## Sr2UO5 in P21/c
r²SCAN results
atomic volume: 16 Å^3/atom

## CaFe4(PO4)4 in P-1
r2SCAN+U results
atomic volume: 14 Å^3/atom

## B1 neodymium monosulfide
r²SCAN results
atomic volume: 24 Å^3/atom
observed: volume 23.33 Å³/atom (diffraction)

## C4H3FN2O2 in P21/c
r2SCAN+rVV10 results
atomic volume: 9 Å^3/atom
observed: volume 9.81 Å³/atom (150 K, diffraction)

## CoClF2 in P-1
r2SCAN+U+rVV10 results
atomic volume: 16 Å^3/atom

## Sr3IO6 in R-3
r²SCAN results
atomic volume: 17 Å^3/atom

## Fr2PdH4 in P42/mnm
r2SCAN+rVV10 results
atomic volume: 25 Å^3/atom

## Ta2Nb3W2 in C2/m
r²SCAN results
atomic volume: 17 Å^3/atom

## Rb2IrBrCl5 in I4mm
r2SCAN+rVV10 results
atomic volume: 27 Å^3/atom

## Ca2HfRuO6 in P21/c
r²SCAN results
atomic volume: 12 Å^3/atom

## LaYPdAu in Amm2
r²SCAN results
atomic volume: 25 Å^3/atom

## La2RhIr in P21/m
r²SCAN results
atomic volume: 24 Å^3/atom

## beta-palladium(II) chloride
r2SCAN+rVV10 results
atomic volume: 23 Å^3/atom
observed: PdCl2 (Pnnm): volume 23.33 Å³/atom (diffraction)

## C19H12ClN5O2S in P-1
r2SCAN+rVV10 results
atomic volume: 10 Å^3/atom

## V3MoGa2C2 in P3m1
r²SCAN results
atomic volume: 12 Å^3/atom

## Tl8SeI3Cl3 in R-3m
r2SCAN+rVV10 results
atomic volume: 38 Å^3/atom

## NbNiRu in Amm2
r²SCAN results
atomic volume: 14 Å^3/atom

## Ba6PtP in C2/m
r2SCAN+rVV10 results
atomic volume: 52 Å^3/atom

## Sr2PdUO6 in C2/m
r²SCAN results
atomic volume: 15 Å^3/atom

## cubic cesium germanium bromide
r2SCAN+rVV10 results
atomic volume: 33 Å^3/atom

## Pt3Au3Te8 in R-3m
r2SCAN+rVV10 results
atomic volume: 27 Å^3/atom

## Cs3ReCl2F6 in C2/m
r²SCAN results
atomic volume: 25 Å^3/atom

## Co2NbGa in P63/mmc
r²SCAN results
atomic volume: 14 Å^3/atom
observed: Co2NbGa (Fm-3m): volume 13.17 Å³/atom (diffraction)

## C13H12Br2N4OZn in P-1
r2SCAN+rVV10 results
atomic volume: 11 Å^3/atom